Computed values

orthorhombic Rh2Ni3 [Immm]; DFT-LDA (remark: doubtful: it includes the strain energy of another functional's geometry); heat of formation: 0.08 eV/atom
monoclinic Ni7Zn3 [C2/m]; MACE-MPA-0 (machine-learned potential); heat of formation: -0.13 eV/atom
tetragonal Cs2RhCl5 [P4/mmm]; SevenNet-0 (machine-learned potential); heat of formation: -1.45 eV/atom
tetragonal Ti5WZn2 [I4/mmm]; r2SCAN meta-GGA; heat of formation: -0.11 eV/atom
triclinic Na4AuI2Cl [P-1]; PET-MAD-S 1.6 (machine-learned potential); heat of formation: -1.32 eV/atom
rhombohedral TiSn3S6Se2 [R-3m]; PET-OMAD-S (machine-learned potential); heat of formation: -0.60 eV/atom
orthorhombic Al4CO4 (aluminum tetraoxycarbide) [Cmc21]; r2SCAN meta-GGA; heat of formation: -2.57 eV/atom [experiment: formation enthalpy = -2303 kJ/mol, or -2.652 eV/atom (powder, 298.15 K, vapour pressure measurements)]
monoclinic Rb2LaBiS4 [P2/m]; r2SCAN meta-GGA; heat of formation: -1.56 eV/atom
cubic Ag3PSe4 [P-43m]; DFT (PBEsol); heat of formation: -0.02 eV/atom
cubic ordered Sn0.5Ge0.5 [F-43m]; DFT (PBEsol); heat of formation: 0.03 eV/atom
rhombohedral SbAl2B2As5 [R3m]; DFT (PBEsol); heat of formation: 0.15 eV/atom
rhombohedral Hf2NiAl3 [R-3m]; DFT-LDA (remark: doubtful: it includes the strain energy of another functional's geometry); heat of formation: -0.54 eV/atom
cubic PbVO3 [Pm-3m]; DFT (PBEsol); heat of formation: -1.91 eV/atom
AlB5N5As [P-6m2]; RPA@r2SCAN; heat of formation: 0.01 eV/atom
ScIrSi3 [I4mm]; RPA@r2SCAN (remark: doubtful: it includes the strain energy of another functional's geometry); heat of formation: -0.54 eV/atom
BaMnSb [P4/nmm]; SevenNet-0 (machine-learned potential) (remark: not the ground state); heat of formation: -0.44 eV/atom